First-principles data

| crystal | space group | case | theory | volume [Å³ per atom] | observed |
|---|---|---|---|---|---|
| ZrSnO4 | No. 65 | superlattice with 1/1 periodicity | DFT (PBEsol) | 13 | - |
| Cd4Ag | No. 87 | - | MS-PBEl | 20 | - |
| tungsten diboride (WB2) | No. 166 | - | SevenNet-l3i5 (machine-learned potential) | 9 | WB2 (P6/mmm): volume 8.03 Å³/atom (diffraction) |
| Cu6SiGe | No. 11 | superlattice with 2/2 periodicity | r2SCAN meta-GGA | 12 | - |